Calculated properties

crystal, space group, system, functional, remark, result, expt.
PbSr2, Pnma, -, PET-OMat-S (machine-learned potential), -, formation enthalpy -0.55 eV/atom, -
γ-InSe, R3m, "sheet, 1 layer", r²SCAN+D4, -, calculated Eg^dir 2.081 eV, "bulk InSe (rhombohedral, R3m): smallest direct gap 1.35 eV"
Ru4Si3Ti, Pmmm, -, mBEEF, -, formation enthalpy -0.79 eV/atom, -
NpCl4, I41/amd, -, r²SCAN, -, average volume per atom 26.7 Å3/atom, volume 25.38 Å³/atom (diffraction)
Ag2GaS4Sr, I-42m, "(100) surface plane, 13.5-Å-thick slab", r²SCAN, -, mean nearest-neighbour (NN) spacing 2.417 angstrom; slab thickness d between the centres of the outermost atoms 12.85 angstrom; minimum atomic pair distance r_min 2.257 angstrom, -
Ge5Si, P31m, -, GGA-PBEsol, -, calculated E_LUMO − E_HOMO 0.000 eV, -
CuInSc, P-62m, "(10-10) surface plane, 6.3-Å-thick slab", HISS, -, vacuum work function 3.90 eV, -
ordered InP0.5As0.5, Pmn2_1, "(100) surface plane, 10.6-Å-thick slab", rev-vdW-DF2, doubtful: it includes the strain energy of another functional's geometry, surface energy 0.68 J m-2, -
AlAs5Ga2In2, I-4m2, "(100) surface plane, 8.2-Å-thick slab", LDA, -, calculated Eg^dir 1.016 eV, -
Hf2PtSi2, P4/mbm, -, LDA, -, density of states within about 0.2 eV of the Fermi energy 0.413 states/eV per atom, -
alpha-O2Te, -, -, MACE-MPA-0 (machine-learned potential), -, formation enthalpy -1.21 eV/atom, formation enthalpy -323.6 kJ/mol (298 K)
Ca2N2Rh, I4/mmm, "(001) surface plane, 18.4-Å-thick slab", LDA, doubtful: it includes the strain energy of another functional's geometry, surface energy 1.03 J m-2, -
Sc2S2BrI, Pmm2, "sheet, 2 layers", TASK, doubtful, electron affinity 3.99 eV, -
F7SrTa, P2_1/m, "(010) surface plane, 14.4-Å-thick slab", HSE12s, doubtful: it includes the strain energy of another functional's geometry, surface energy 0.24 J m-2, -
ordered In0.5Al0.5S, C2/m, -, LDA, -, lowest ω_opt(Γ) (< 0 if imaginary) 50.50 cm-1, -
Mo5Ta3, I4mm, -, GGA-PBEsol, -, density of states within about 0.4 eV of the Fermi energy 0.519 states/eV per atom, -